Calculated properties

AM05 gives the (100) surface plane of CsKPdH$_{4}$ [I-4m2] (9.1 Å film) (remark: doubtful: it includes the strain energy of another functional's geometry) a surface formation energy of 0.16 J/m². HSE06 gives Te substituting for Cl (site 2 of 2) in NiCl2 [P63mc] (1 in 16) (remark: doubtful) a theoretical largest gap near E$_{F}$ of 1.223 eV. As measured, undoped NiCl2 (phase not stated) has a band gap of 4.7 eV (charge-transfer gap). r²SCAN gives the (11-20) surface of NaO [P63/mmc] (5.5 Å film) a theoretical bandgap of 2.20 eV. r²SCAN gives La$_{2}$Sc$_{2}$Sb$_{2}$P [I4/mmm] a heat of formation of -1.29 eV atom⁻¹. HSE06 gives the (001) surface plane of TaNb$_{2}$ [I4/mmm] (9.8 Å film) a density of states within about 0.2 eV of the Fermi energy of 0.639 states/eV per atom. HSE06 gives Bi at the Ru position (site 1 of 2) in Ba$_{4}$Ru$_{3}$O$_{10}$ [Cmce] (1 in 6) (remark: doubtful: it includes the strain energy of another functional's geometry) a substitution energy E$_{sub}$ of 1.82 eV. LDA gives neutral interstitial Cs in CsC$_{2}$O$_{2}$ [C2/m] (40-atom cell) a cell spin magnetic moment of 0.977 μ_B and a highest spin magnetic moment among all atomic sites of 0.070 μ_B. HSE06 predicts that Sc$_{4}$CuAg$_{5}$ [Cmmm] has a mean atomic volume of 19.0 Å^3/atom. vdW-DF-cx gives Zr at the Sc position in ScIn [P4/mmm] (1 in 16) a density of states within about 0.4 eV of the Fermi energy of 0.879 states/eV per atom. HSE06 predicts that a neutral Mo vacancy (site 2 of 2) in SrCaMo$_{2}$O$_{8}$ [I-4m2] (36-atom cell, from the pure elements) has a formation energy E$_{f}$ of 17.09 eV. Stillinger-Weber (force field) predicts that Hg$_{3}$Zn$_{2}$Se$_{2}$Te$_{3}$ [Cm] has a lowest optical phonon frequency at Γ (imaginary shown as negative) of 42.38 cm⁻¹. r²SCAN gives LaAu$_{3}$As$_{2}$ [P-1] (remark: doubtful: it includes the strain energy of another functional's geometry) a heat of formation of -0.56 eV atom⁻¹. HSE06 gives Ge at the Sb position (site 2 of 2) in Al$_{2}$PSb [R3m] (1 in 8) a theoretical occupied-unoccupied gap of 0.000 eV. r²SCAN predicts that neutral W on the Ta site in TaW$_{4}$Mo [P2$_{1}$/m] (24-atom cell) has a density of states within about 0.4 eV of the Fermi energy of 0.388 states/eV per atom. HSE12s gives the (101) surface plane of CaFe$_{2}$Si$_{2}$ [I4/mmm] (3.6 Å film) (remark: doubtful) a spin polarisation near the Fermi level of 91.62 %. PBEsol gives Pd3In2As [Cmc21] (remark: without LO-TO splitting) a maximum zone-center phonon frequency (no LO-TO splitting) of 258 cm⁻¹. r²SCAN gives Co2PdCuO [P4/mmm] (remark: doubtful: the cell isn't fully relaxed) a theoretical bandgap of 0.00 eV. HSE06 gives Br at the S position in uranium oxysulfide [P4/nmm] (1 in 8) (remark: doubtful) a density of states within about 0.4 eV of the Fermi energy of 0.087 states/eV per atom and a spin polarisation near the Fermi level of 72.90 %. HSE12 gives a 2D sheet of InAlS$_{2}$Se [Cmc2$_{1}$] (2 layers) a valence band maximum below the vacuum level of 7.44 eV. BEEF-vdW gives BaMoF$_{6}$ [R-3] a density of states within about 0.2 eV of the Fermi energy of 0.944 states/eV per atom, a spin polarisation near the Fermi level of 100 % and a highest spin magnetic moment among all atomic sites of 1.720 μ_B. PET-OMat-S (machine-learned potential) gives Ni$_{3}$Fe [P4/mmm] a mean atomic volume of 11.0 Å^3/atom. Measurements on Ni3Fe (Pm-3m) find a volume of 11.14 Å³/atom (diffraction). HSE06 gives Pd$_{6}$TeS$_{5}$ [R32] (remark: doubtful: the cell and its end members may not have kept one structure) a formation energy referenced to the P63/mmc phases of PdTe and PdS of 19.62 meV atom⁻¹. SCAN gives NaBeP [P-6m2] (remark: doubtful) a harmonic average of the effective mass of holes over crystal directions of 0.611 m_e. HSE06 gives the (100) surface plane of Be$_{2}$Zn$_{3}$SSe$_{4}$ [I-4m2] (3.8 Å film) a surface formation energy of 0.28 J/m². MACE-MPA-0 (machine-learned potential) gives the (111) surface plane of cubic rubidium hexaiodopalladate (19.1 Å film) a surface formation energy of 0.03 J/m². r²SCAN gives the (001) surface plane of Li$_{3}$Ba$_{2}$NbN$_{4}$ [C2/c] (19.1 Å film) a theoretical direct band gap of 2.010 eV. r²SCAN predicts that Fe substituting for Si in B20 CoSi [P213] (1 in 16) has a lattice constant a of 4.396 Å, a mean dopant–neighbour distance over the 13 closest atoms of 2.537 Å and an atomic volume change ΔΩ/Ω$_{0}$ of 0.872 %. r²SCAN+D3(BJ) gives neutral Ta on the W site (next to 6 Se) in TaW$_{3}$S$_{3}$Se$_{5}$ [P3m1] (36-atom cell, from the pure elements) a formation energy E$_{f}$ of -0.72 eV. HSE06 predicts that a neutral Br vacancy (next to 8 Br, 2 La, 1 Na and 1 Sr) in NaSrLaBr$_{6}$ [P3] (27-atom cell) has a theoretical occupied-unoccupied gap of 1.225 eV, a cell spin magnetic moment of 1 μ_B and a highest spin magnetic moment among all atomic sites of 0.202 μ_B. r²SCAN gives the (110) surface plane of TiRu$_{5}$Al$_{4}$ [P4/mmm] (6.4 Å film) a theoretical bandgap of 0.00 eV. PBEsol gives Sc at the Zr position in Zr$_{3}$Au$_{2}$Al [Fd-3m] (1 in 12) a theoretical occupied-unoccupied gap of 0.000 eV. TASK predicts that Al at the W position in tungsten trioxide [P-42$_{1}$m] (1 in 8) has a cell spin magnetic moment of 3 μ_B and a highest spin magnetic moment among all atomic sites of 1.088 μ_B.